DFT results

- Sr3NiN2O (space group P4/mmm), on the lattice of Ba3NiN2O: HSE magnetic moment 0.29 Bohr magnetons per atom
- trigonal Sr$_2$LaFe$_3$O$_9$ (space group P$\bar{3}$m1): TM magnetic moment 0.67 Bohr magnetons per atom
- Mn2Co3Pt4Ni3 (space group P2/m), +3% biaxial strain in the (001) plane: GGA-PBEsol magnetic moment 1.29 Bohr magnetons per atom
- MgMnCu4Al2 (space group P4/mmm), on the lattice of MgMnCu4Zn2: GGA-PBEsol magnetic moment 0.00 Bohr magnetons per atom
- tetragonal Na$_4$NpO$_5$ (space group I4/m): PBEsol+SOC magnetic moment 0.08 Bohr magnetons per atom
- monoclinic In$_2$Ga$_2$ZnCuO$_8$ (space group Pm), +1% uniaxial strain along [010]: GGA-PBEsol magnetic moment 0.07 Bohr magnetons per atom
- Fe4Co8In3Ga (space group Pm-3m): AM05 magnetic moment 1.26 Bohr magnetons per atom
- tetragonal Ba$_2$FeTaO$_6$ (space group P4/mmm), on the lattice of Sr2FeTaO6: GGA-PBEsol magnetic moment 0.36 Bohr magnetons per atom
- orthorhombic Nb$_3$WCo$_2$Ge$_3$ (space group Amm2): AM05 magnetic moment 0.00 Bohr magnetons per atom
- tetragonal RbNaLiNiO$_2$ (space group I$\bar{4}$m2), on the lattice of KNaLiNiO2: r²SCAN magnetic moment 0.17 Bohr magnetons per atom
- orthorhombic CuSnO$_2$ (space group Imma): rVV10 (remark: not the ground state) magnetic moment 0.18 Bohr magnetons per atom
- TaIrCo4 (space group F-43m), +1.5% biaxial strain in the (001) plane, other dimensions held: HSE magnetic moment 1.32 Bohr magnetons per atom
- orthorhombic Fe$_2$AlB$_2$ (space group Cmmm), spins parallel: MS-B86bl magnetic moment 0.58 Bohr magnetons per atom [experimental value: Fe2AlB2 (orthorhombic Fe2AlB2 type, Cmmm): saturation moment per atom = 0.5 μB (powder, SQUID magnetometry)]
- Pd2Ni (space group I4/mmm), spins alternating (101) planes: GGA-PBEsol magnetic moment 0.00 Bohr magnetons per atom
- tetragonal HfMn$_2$Ga$_5$ (space group I4/mmm), spins alternating (101) planes: BEEF-vdW magnetic moment 0.00 Bohr magnetons per atom
- monoclinic Y$_5$Rh$_2$O$_{12}$ (space group C2/m), at 16 GPa: r²SCAN+rVV10 magnetic moment 0.16 Bohr magnetons per atom
- tetragonal CrPt$_{12}$Zn$_3$ (space group P4/mmm), -1% biaxial strain in the (001) plane: HSE magnetic moment 0.15 Bohr magnetons per atom
- orthorhombic BaSr$_2$FeO$_5$ (space group Immm), spins ferromagnetic: WC (remark: doubtful: the k-mesh, or the interpolation on it, may be too coarse) magnetic moment 0.31 Bohr magnetons per atom
- rhombohedral Na$_2$FeRuSe$_6$ (space group R$\bar{3}$): TM magnetic moment 0.25 Bohr magnetons per atom
- hexagonal VC (space group P$\bar{6}$m2): OFR2 magnetic moment 0.37 Bohr magnetons per atom
- orthorhombic Co$_2$NiAgAl$_4$ (space group Pmm2): optB88-vdW magnetic moment 0.00 Bohr magnetons per atom
- MnCrB8 (space group P2/m): r²SCAN magnetic moment 0.08 Bohr magnetons per atom
- tetragonal LaRuMnSi$_2$ (space group I$\bar{4}$m2): r²SCAN magnetic moment 0.54 Bohr magnetons per atom
- MnCoNi2 (space group Pmmm): LDA magnetic moment 0.00 Bohr magnetons per atom
- monoclinic Hf$_3$Zr$_2$CrN$_6$ (space group P2/m), -1% uniaxial strain along [100]: GGA-PBEsol magnetic moment 0.00 Bohr magnetons per atom
- tetragonal FeIr$_6$Al (space group P4/mmm), spins up-up-down: LDA magnetic moment 0.08 Bohr magnetons per atom
- trigonal Ti$_2$VSSe$_5$ (space group P3m1), +3% shear strain between [11-20] and [1-100]: rev-vdW-DF2 magnetic moment 0.11 Bohr magnetons per atom
- cubic BaFeO$_3$ (space group Pm$\bar{3}$m), +2.4% uniaxial strain along [111], other dimensions held: GGA-PBEsol magnetic moment 0.70 Bohr magnetons per atom [experimental value: unstrained BaFeO3 (cubic perovskite, Pm-3m): saturation moment per atom = 0.7 μB (powder, in a saturating field, magnetisation)]
- tetragonal Zr$_2$TiCu$_3$ (space group P4/mmm): r²SCAN magnetic moment 0.42 Bohr magnetons per atom
- tetragonal CeRhNiSnSb (space group P4/nmm): PBEsol+SOC magnetic moment 0.06 Bohr magnetons per atom
- MgV5O12 (space group C2): r²SCAN+rVV10 magnetic moment 0.17 Bohr magnetons per atom
- tetragonal Fe$_5$Ni$_3$ (space group I4/mmm): SCAN+rVV10 magnetic moment 2.11 Bohr magnetons per atom [experimental value: Fe0.625Ni0.375 (alloy): saturation moment per atom = 1.914 μB (2 K, mean moment, mainly fcc)]